DFT results

crystal	symmetry	system	functional	remark	result	lab value
HfO2 in the polar orthorhombic Pca2_1 structure with Al replacing 6.25% of the cations and O vacancies on 1.56% (compensating) and 1.56% (uncompensated) of the O sites	-	cell and ions relaxed to zero stress, single Hf30Al2O62 SQS cell	PBEsol	not checked against measurements	cell length a 5.209 Å; lattice constant b 4.992 Å; c 5.019 Å	-
Sr7Au3	#186	-	r2SCAN	-	cell length a 11.084 Å; lattice constant c 7.242 Å	a = 11.07, c = 7.161 Å (diffraction)
Mo	#229	-	r2SCAN	-	cell length a 3.156 Å	a = 3.147 Å (body-centred cubic)
polar orthorhombic (Pca21) HfO2 with Lu on 12.5% of the cation sites and Ta on 12.5% of the cation sites	-	stress-free, one quasi-random Hf24Lu4Ta4O64 cell	PBEsol	not checked against measurements	cell length a 5.233 Å; lattice constant b 5.024 Å; c 5.052 Å	-
substoichiometric polar Pca2_1 Hf0.25Zr0.75O2 with uncompensated oxygen vacancies occupying 1.56% of the O sublattice	-	cell and ions relaxed to zero stress, single Zr24Hf8O63 SQS cell	LDA	not checked against measurements	cell length a 5.204 Å; lattice constant b 5.007 Å; c 5.012 Å	-
Ag	Fm-3m	-	PBEsol	-	cell length a 4.055 Å	a = 4.09 Å (fcc)
polar orthorhombic (Pca21) HfO2 with Y on 6.25% of the cation sites, compensating vacancies on 1.56% of the O sites and uncompensated vacancies on 3.12% of the O sites	-	stress-free, one quasi-random Hf30Y2O61 cell	LDA	not checked against measurements; an electronic state is unsure	cell length a 5.188 Å; lattice constant b 4.994 Å; c 5.008 Å	-
Al0.75Sc0.25N constrained to the flat-layered hexagonal structure and containing 18.8% Be on a cation basis plus compensating V_N on 6.25% of the N sublattice	-	cell and ions relaxed to zero stress, single Al27Sc12Be9N45 SQS cell	r2SCAN+rVV10	not checked against measurements	cell length a 3.365 Å; c 4.232 Å	-
Rb2Hg7	#164	-	r2SCAN	-	cell length a 7.054 Å; lattice constant c 6.560 Å	a = 6.843, c = 6.577 Å (Rietveld refinement of powder diffraction data)
rutile TiO2	-	(111) film clamped to the lattice of SnO2, space group Cc, the ideal rutile cell's axes a ≤ b	r2SCAN+rVV10	not checked against measurements	a-axis length 4.740 Å; lattice parameter b 4.740 Å; lattice constant c 2.960 Å; V_cell/Z 33.15 Å3; maximum angular distortion of the unit cell from 90° 3.2 deg	-
polar o-HfO2 co-doped on the cation sublattice with Si (6.25%) and Ce (6.25%)	-	cell and ions relaxed to zero stress, single Hf28Si2Ce2O64 SQS cell	LDA	not checked against measurements	cell length a 5.219 Å; lattice constant b 4.998 Å; c 5.006 Å	-
B3-type GaN with cation-site occupancies of 25% Mg and 25% Zr	-	cell and ions relaxed to zero stress, single Ga24Mg12Zr12N48 SQS cell	r2SCAN+rVV10	not checked against measurements	cell length a 4.666 Å	-
anatase TiO2 with 1 Al for Ti and 1 Sb for Ti in 8 formula units	-	lowest arrangement found, stress-free, space group P-42m, the ideal anatase cell's axes a ≤ b	LDA	not checked against measurements	a-axis length 3.734 Å; lattice parameter b 3.734 Å; lattice constant c 9.592 Å; V_cell/Z 33.43 Å3	-
Hf-doped layered hexagonal AlN with charge-compensating cation vacancies (Hf on 18.8%, vacancies on 6.25% of cation sites), layers held flat	-	cell and ions relaxed to zero stress, single Al36Hf9N48 SQS cell	r2SCAN+rVV10	not checked against measurements	cell length a 3.377 Å; c 4.277 Å	-
Ruddlesden-Popper Sr3Hf2O7	-	(001) film at -2% biaxial strain, space group C2/c, the ideal Ruddlesden-Popper cell's axes a ≤ b	PBEsol	not checked against measurements	a-axis length 3.999 Å; lattice parameter b 3.999 Å; lattice constant c 21.262 Å; V_cell/Z 169.97 Å3; mean angle subtended at a shared anion by adjacent octahedral cations 156.9 deg; maximum angular distortion of the unit cell from 90° 0.3 deg	-
cation-deficient wurtzite Ga0.75Sc0.25N with 4.17% of cation sites vacant to compensate O on 12.5% of anion sites	-	cell and ions relaxed to zero stress, single Ga34Sc12N42O6 SQS cell	PBEsol	not checked against measurements	cell length a 3.283 Å; c 5.171 Å	-
phosphorus-substituted GaN in the wurtzite structure at an anion-site concentration of 4.17%	-	relaxed lattice, Ga48P2N46 simulation cell	LDA	not checked against measurements	cell length a 3.180 Å; c 5.185 Å	-
In-doped wurtzite GaN with In on 8.33% of cation sites	-	film orientation (0001), +2% biaxial strain, Ga44In4N48 simulation cell, one quasi-random structure	PBEsol	not checked against measurements	cell length a 3.276 Å; c 5.175 Å	-
wz-GaN:Ca,Ta with 33.3% Ca and 16.7% Ta as percentages of all cation sites	-	cell and ions relaxed to zero stress, single Ga24Ca16Ta8N48 SQS cell	LDA	not checked against measurements	cell length a 3.413 Å; c 5.219 Å	-
full-Heusler Ni2HfSn	Fm-3m	-	r2SCAN	-	cell length a 6.227 Å	a = 6.237 Å (AlCu2Mn type, powder)
layered hexagonal (held flat) GaN with Sc on 12.5% of the cation sites	-	stress-free, one quasi-random Ga42Sc6N48 cell	r2SCAN+rVV10	-	cell length a 3.358 Å; c 4.629 Å	-
layered Ruddlesden-Popper perovskite Sr2ZrO4	-	(001) thin film, 0% in-plane biaxial strain, P42/ncm, ideal Ruddlesden-Popper setting with a ≤ b	LDA	not checked against measurements	a-axis length 4.106 Å; lattice parameter b 4.106 Å; lattice constant c 12.280 Å; V_cell/Z 103.51 Å3; mean angle subtended at a shared anion by adjacent octahedral cations 169.2 deg	-
KNb4O6	#123	-	r2SCAN	-	cell length a 4.149 Å; lattice constant c 8.244 Å	a = 4.14, c = 8.256 Å (diffraction)
perovskite CaTiO3 with 4 Hf for Ti in 8 formula units	-	one quasi-random cell, stress-free, space group P1, pseudocubic axes a ≤ b ≤ c	LDA	not checked against measurements	a-axis length 3.852 Å; lattice parameter b 3.858 Å; lattice constant c 3.870 Å; V_cell/Z 57.48 Å3; mean angle subtended at a shared anion by adjacent octahedral cations 148.3 deg; maximum angular distortion of the unit cell from 90° 1.8 deg	-
rs-GaN doped with 2.08 cation% Zn and 2.08 anion% O	-	cell and ions relaxed to zero stress, single Ga47ZnN47O SQS cell	r2SCAN	not checked against measurements	cell length a 4.221 Å	-
rutile TiO2 with 1 Ti replaced by Zn and 2 interstitial hydrogen in a supercell of 8 formula units	-	space group Cm, lowest-energy configuration sampled, fully relaxed at zero pressure, a ≤ b in the parent rutile frame	LDA	not checked against measurements	a-axis length 4.476 Å; lattice parameter b 4.694 Å; lattice constant c 2.934 Å; V_cell/Z 30.82 Å3; maximum angular distortion of the unit cell from 90° 1.3 deg	-
polar orthorhombic ZrO2 (space group 29) with cation-site Y at 6.25% and compensating O vacancies on 1.56% of the O sublattice	-	film orientation (001), -2% biaxial strain, Zr30Y2O63 simulation cell, one quasi-random structure	r2SCAN+rVV10	not checked against measurements	cell length a 5.175 Å; lattice constant b 4.975 Å; c 5.182 Å	-
ZB AlN:Mg,O (8.33% of cations replaced by Mg, 8.33% of anions by O)	-	cell and ions relaxed to zero stress, single Al44Mg4N44O4 SQS cell	r2SCAN+rVV10	not checked against measurements	cell length a 4.382 Å	-
polar orthorhombic (Pca21) ZrO2 with Sc on 6.25% of the cation sites and compensating vacancies on 1.56% of the O sites	-	(001) film at +1% biaxial strain, one quasi-random Zr30Sc2O63 cell	PBEsol	not checked against measurements	cell length a 5.299 Å; lattice constant b 5.100 Å; c 5.049 Å	-
B3-type GaN with cation-site occupancies of 8.33% Sr and 8.33% Ti	-	cell and ions relaxed to zero stress, single Ga40Sr4Ti4N48 SQS cell	PBEsol	not checked against measurements	cell length a 4.585 Å	-
polar orthorhombic (Pca21) ZrO2 with N on 3.12% of the anion sites and F on 3.12% of the anion sites	-	relaxed lattice, Zr32O60N2F2 simulation cell	r2SCAN	not checked against measurements	cell length a 5.287 Å; lattice constant b 5.080 Å; c 5.113 Å	-
the 180° domain wall on (10-10) in wurtzite Zn0.833Cd0.167O	-	the zigzag inversion boundary IDB*, one random arrangement of 216 sites	r2SCAN+rVV10	-	a-axis lattice constant of the single-domain state 3.285 Å; lattice parameter c of a single domain 5.279 Å	-